{"formula": "Sr5Al6", "sg": "P-6m2", "case": "(10-11) surface", "xc": "r2SCAN meta-GGA", "surface energy σ [J/m^2]": 0.8}
{"formula": "monoclinic Ni2V4O9", "sg": "Cc, No. 9", "xc": "HSE06 hybrid DFT", "remark": "without LO-TO splitting", "maximum zone-center phonon frequency (no LO-TO splitting) [cm-1]": 830}
{"formula": "tetragonal CuBS2", "sg": "I-42d, No. 122", "xc": "an independent-particle absorption spectrum (r2SCAN, shifted to HSE06's gap)", "photovoltaic efficiency limit for an absorber thickness of 50 nm [%]": 0.4, "theoretical offset of the absorption edge above Eg [eV]": 0.59}
{"formula": "CuGeAsTe", "sg": "R3m", "xc": "HSE06 hybrid DFT", "atomic volume [Å³ per atom]": 25}
{"formula": "YCoGa3Ge", "sg": "Cmcm", "xc": "r2SCAN meta-GGA", "atomic volume [Å³ per atom]": 17}
{"formula": "γ-PbGe4O9", "case": "start: r²SCAN", "xc": "G0W0 from r2SCAN", "smallest vertical quasi-particle gap at the G₀W₀ level with an r²SCAN reference [eV]": 6.32, "lowest direct bandgap relative to the fundamental bandgap (one-shot GW from r2SCAN) [eV]": 0.12}
{"formula": "MgSnP2", "sg": "I-42d", "case": "temperature: 600, bands: hse06, doping: 21", "xc": "Boltzmann transport with scattering in proportion to the density of states (r2SCAN's bands fitted to HSE06's, with spin-orbit coupling)", "thermoelectric power for 10²¹ electrons/cm³ at 600 K assuming a relaxation time inversely proportional to the density of states [μV K⁻¹]": -8, "S (p-type, 10²¹ cm⁻³, 600 K, 1/τ ∝ DOS) [μV K⁻¹]": 62}
{"formula": "hexagonal BaSnGe3O9", "sg": "P-6c2, No. 188", "xc": "r2SCANh", "theoretical band gap [eV]": 4.7}
{"formula": "tetragonal BaLaCuO2(BO3)", "sg": "P4bm, No. 100", "xc": "r2SCAN meta-GGA", "elastic shear modulus [GPa]": 60, "E [GPa]": 154}
{"formula": "hexagonal MnFeGa", "sg": "P6_3/mmc, No. 194", "xc": "r2SCAN meta-GGA", "magnetic moment [μB per atom]": 2.0}
{"formula": "MnPt8", "sg": "I4/mmm", "case": "(301) surface", "xc": "r2SCAN meta-GGA", "surface energy σ [J/m^2]": 1.7}
{"formula": "beta-NaFeO2-type LiInS2", "xc": "phonons at Γ and the response to a field (r2SCAN)", "static dielectric constant εs (AMSET input)": 7.5, "effective POP energy [meV]": 41}
{"formula": "orthorhombic Mg3CrN4", "sg": "Pmn2_1, No. 31", "xc": "DD-r2SCANH", "theoretical band gap [eV]": 3.4}
{"formula": "defect chalcopyrite CdGa2Se4", "sg": "I-4", "expt.": "volume = 25.28 Å³/atom (diffraction)", "xc": "r2SCAN meta-GGA", "atomic volume [Å³ per atom]": 26}
{"formula": "tetragonal CuMg2GaS4", "sg": "I-42m, No. 121", "xc": "B3LYP", "E_f [eV/atom]": -1.2}
{"formula": "monoclinic NaAu3O4", "sg": "P2_1/c, No. 14", "xc": "r2SCANh", "theoretical lowest direct bandgap [eV]": 1.59, "calculated density [g cm⁻³]": 9.91, "energy above the lowest-energy combination of other phases [meV/atom]": 11}